First-principles data

NaAlS2 [I-42d] by r²SCAN -> volume 22.5 Å³/atom
Ge3Si2C [P3m1], +0.8% biaxial strain in the (11-20) plane by r²SCAN -> volume 18.4 Å³/atom
ScZnAsSe [R3m] by r²SCAN -> volume 25.7 Å³/atom
Cd2Mg2S3Se [P3m1] by PET-OMat-S (machine-learned potential) -> volume 25.5 Å³/atom
BaAgAuSe2 [Cmme] by HSE06 -> volume 25.9 Å³/atom
Y2OS2 [Cmc21] by optPBE-vdW -> volume 19.8 Å³/atom; vs measured: Y2OS2 (P21/c): volume = 19.20 Å³/atom (293 K, diffraction)
TiSi3C4 [Pmm2], (001) plane strained biaxially by +1% by PBEsol -> volume 11.1 Å³/atom
Cu2BaO3 [Cmmm] by r²SCAN -> volume 14.9 Å³/atom
SnPdTe3S [Cm] by HSE06+D3(BJ) (remark: doubtful) -> volume 23.7 Å³/atom
InMoHf2 [P4/mmm], 2 GPa by optB86b-vdW -> volume 19.4 Å³/atom
MgRh2ZnGa2 [P-3m1] by BEEF-vdW -> volume 15.1 Å³/atom
Heusler SnRu2Mn by HISS (remark: not the ground state) -> volume 15.0 Å³/atom
Al2PtCo [Pmc21] by HISS -> volume 13.2 Å³/atom
ZnAsI [Cmcm] by HSE06+D3(BJ) -> volume 28.2 Å³/atom
AgAlBaGe2 [I-4m2] by BEEF-vdW -> volume 23.6 Å³/atom
Hg4CdSeTe4 [R3m], (11-20) plane strained biaxially by +1.5% by HSE06 -> volume 34.7 Å³/atom